Computed values

| formula | space group | system | lab value | method | remark | result |
|---|---|---|---|---|---|---|
| magnesium scandium aluminum oxide (MgScAlO4) | Imma | - | - | OFR2 | doubtful: it includes the strain energy of another functional's geometry | formation energy from the elements -3.2 eV/atom |
| nickel silicide (NiSi2) | Pnnm | - | NiSi2 (Fm-3m): volume 13.17 Å³/atom (diffraction) | HSE06 | - | V/N 13 A^3/atom |
| InGaPAs | Pmm2 | -2.4% [001] uniaxial strain | - | r²SCAN | - | a-axis length 4.097 Å; b 4.123 Å; c-axis length 5.677 Å; density 5.029 g/cm^3; mean nearest-neighbor separation 2.452 Å; shortest Ga–neighbor distance in the first coordination shell 2.405 Å |
| Ir-Rh-Ga compound IrRh2Ga3 | P4/mmm | - | - | PET-OMat-S (machine-learned potential) | - | elastic constant C44 69.11 GPa; ν_VRH 0.362; polycrystalline longitudinal sound velocity 4.701 km/s; transverse sound velocity v_t of the polycrystalline aggregate 2.185 km/s; θ_D from the mean sound velocity 303.1 K |
| manganese arsenide (MnAs2) | Pnnm | - | - | optB86b-vdW | - | DOS within ~0.2 eV of E_F 0.378 states/eV per atom; spin polarization ratio near the Fermi energy -96.06 %; maximum local spin moment 1.043 μB |
| niobium oxide (NbO) | Pm-3m | - | - | PBEsol+DMFT | - | largest paramagnetic-state d-shell local moment at long times 0.130 μB; instantaneous d-shell moment (maximum over sites) 1.581 μB; quasi-particle mass in units of the bare band mass 1.131 |
| Pb2MgN6C6O6 | R-3 | keeping the Ba2MgN6C6O6 lattice | - | LDA | - | computed band gap 3.5 eV |
| MgGaAlSeSTe2 | P1 | - | - | LDA | doubtful: it includes the strain energy of another functional's geometry | excess enthalpy over a mechanical mixture of P1 MgGaAlSe2Te2 and P1 MgGaAlS2Te2 0.644 meV/atom |
| Ga6Se5S | P3m1 | - | - | evGW@r2SCAN | - | computed band gap 2.4 eV |
| Sn2SiGe2 | Cm | - | - | GGA-PBEsol | without LO-TO splitting | maximum zone-center phonon frequency (no LO-TO splitting) 365 cm^-1 |
| V-Ir-Zn compound VIr2Zn | P4/mmm | - | - | LDA | - | DOS within ~0.2 eV of E_F 0.733 states/eV per atom; average v_F 5.120 10⁵ m/s |
| SiSeS | I2_12_12_1 | - | - | PET-OMAD-S (machine-learned potential) | - | bulk modulus K 25 GPa |